First-principles data

At the BLYP level, a neutral Ge vacancy defect (v(Ge)) (site 1 of 2) in CGeSi2 in P3m1 (32-atom cell, from the pure elements) (remark: doubtful: it includes the strain energy of another functional's geometry) shows a defect formation enthalpy ΔH_f of -2.66 eV. According to HSE03, CdZn3O4 in P3m1 has a theoretical width of the largest electronic gap close to E_F of 1.319 eV and a theoretical energy of the lowest unoccupied state relative to the highest occupied state of 1.319 eV. Measurements on CdZn3O4 (alloy, P63mc) find a band gap of 2.46 eV (film, near-band-edge luminescence). At the DFT-PBEsol level, CdMgO6Sn2 in R3 shows a bulk modulus B_0 of 145 GPa. According to DFT-PBEsol, a substitutional Cl impurity at the O site (Cl(O)) (site 1 of 4) in O9ReW2 in Cmmm (1 in 18) has a unit-cell edge length a of 7.419 Å, a length of lattice vector b of 13.16 Å, a lattice constant c of 3.777 Å, a doped-site bond distance d_avg, averaged over the 2 nearest neighbours of 2.476 Å and a volumetric strain based on volume per atom of 2.695 %. At the HSEsol level, a sheet of BiSbSnTe4 (remark: doubtful) shows an ionization potential (IP) of 4.69 eV. At the PET-OMat-S (machine-learned potential) level, a neutral S vacancy defect (v(S)) (site 2 of 3) in ordered ZnS0.5Se0.5 in P3m1 (36-atom cell, from the pure elements) shows a defect formation enthalpy ΔH_f of 3.49 eV. According to LAK, the (010) surface of AgPS3 in C2/m (13.5 Å film) (remark: doubtful: it includes the strain energy of another functional's geometry) has a γ_surf of 0.21 J/m2. At the DFT-PBEsol level, ordered Sn2.25Si0.75O4 in C222 shows a theoretical width of the largest electronic gap close to E_F of 1.087 eV and a theoretical energy of the lowest unoccupied state relative to the highest occupied state of 1.087 eV. According to HSE06@PBE, a sheet of In4Se3S in Pm (1 layer) has a theoretical energy band gap of 2.37 eV. At the SevenNet-0 (machine-learned potential) level, FePb3Pt2Th3 in P-6 shows a mean atomic volume of 24.0 Å³/atom. At the MACE-MPA-0 (machine-learned potential) level, Cd2ZrTiO6 in R3 shows a bulk modulus B_0 of 102 GPa. At the PW91 level, Se substituting for P (next to 1 Al and 3 In) in InAl2P2As in P3m1 (1 in 8) (remark: doubtful: it includes the strain energy of another functional's geometry) shows a substitution energy of 0.49 eV. According to MACE-MPA-0 (machine-learned potential), Al2AsIn2Sb3 in Cmm2 has a bulk modulus B_0 of 48 GPa. At the DFT-PBEsol level, the (100) face of ordered In0.5Ga0.5P in Pmn21 (6.0 Å film) shows an ionization potential (IP) of 5.36 eV. At the DFT-PBEsol level, the (010) face of ordered Ta0.6Nb0.4C in Immm (4.4 Å film) shows a mean NN distance of 2.132 Å, a height difference between the highest and lowest nuclei in the film of 2.285 Å and a smallest interatomic separation of 2.114 Å. At the DFT-PBEsol level, Ba2ZrTiO6 in Fm-3m shows a theoretical width of the largest electronic gap close to E_F of 2.390 eV and a theoretical energy of the lowest unoccupied state relative to the highest occupied state of 2.390 eV. Experiment gives Ba2ZrTiO6 (alloy, Pm-3m) a band gap of 3.3 eV (diffuse reflectance). According to DFT (LDA), C substituting for N (site 1 of 2) in BN in P-6m2 (1 in 18) has a theoretical width of the largest electronic gap close to E_F of 3.103 eV and a theoretical energy of the lowest unoccupied state relative to the highest occupied state of 0.116 eV. As measured, undoped BN (P-6m2) has an optical gap of 6.04 eV (deep-UV cryogenic micro-photoluminescence of the exciton). At the PET-OMat-S (machine-learned potential) level, Co2P2Sr in I4/mmm shows a mean atomic volume of 16.6 Å³/atom. Measurements on it find a volume of 16.71 Å³/atom (diffraction). At the DFT (LDA) level, ordered GaTe0.75S0.25 in P3m1 (under -2% of biaxial strain in the (0001) plane) shows a theoretical width of the largest electronic gap close to E_F of 0.455 eV and a theoretical energy of the lowest unoccupied state relative to the highest occupied state of 0.455 eV. At the DFT (LDA) level, a sheet of alpha-OSn (4 layers) shows an ionization potential (IP) of 4.36 eV. In experiments on OSn (P4/nmm), the ionisation energy is 4.65 eV (film, p-type, measured in air, photoelectron spectroscopy in air). At the DFT-PBE level, Hf2N8PbSi3 in Pm shows a mean atomic volume of 13.7 Å³/atom. At the DFT-PBE level, hcp Al in P63/mmc shows a unit-cell edge length a of 2.840 Å, a lattice constant c of 4.764 Å, a mass density of 2.693 g/cm3, a mean NN distance of 2.840 Å and an Al–neighbour distance averaged over the 12 closest atoms of 2.866 Å. Experimentally, Al (phase not stated) has a density of 2.7 g/cm³ (293 K, cubic). According to PBE+D4, a neutral Ag antisite on the In site (Ag(In)) in 3R-AgInO2 (28-atom cell, from the pure elements) (remark: doubtful: it includes the strain energy of another functional's geometry) has a defect formation enthalpy ΔH_f of 4.53 eV. According to PBE+D3(BJ), a sheet of 2H-S2Sn (2 layers) has a theoretical energy band gap of 1.51 eV. In the lab, S2Sn (P-3m1) shows a band gap of 2.27 eV (monolayer). At the SevenNet-0 (machine-learned potential) level, AgAl3 in C2/m (remark: doubtful: it relaxed to a cell whose proportions differ from the given one's by over 8%) shows a mean atomic volume of 16.9 Å³/atom. At the DFT-PBEsol level, Sn2PbSi3Ge6 in Cm shows a mean atomic volume of 25.1 Å³/atom. According to DFT-PBEsol, CGe7 in Cm has a mean atomic volume of 19.7 Å³/atom. At the optB88-vdW level, the (11-20) face of wurtzite GaP in P63mc (11.5 Å film) shows an ionization potential (IP) of 5.46 eV. In experiments on GaP (F-43m), the ionisation energy is 6.05 eV. At the revPBE level, a (0001) film of Ga13C2 (about 12 Å thick) shows an ionization potential (IP) of 3.46 eV. At the DFT-PBEsol level, a neutral Ge vacancy defect (v(Ge)) in Cl6Cs2Ge in Fm-3m (36-atom cell, from the pure elements) shows a defect formation enthalpy ΔH_f of 6.97 eV. According to DFT (LDA), a sheet of ordered Sn0.5Ge0.5Se2 in P2/m (2 layers) has a work function φ of 5.91 eV. At the DFT-PBE level, CuCo2S4 in I41/amd shows a unit-cell edge length a of 6.702 Å and a lattice constant c of 9.478 Å.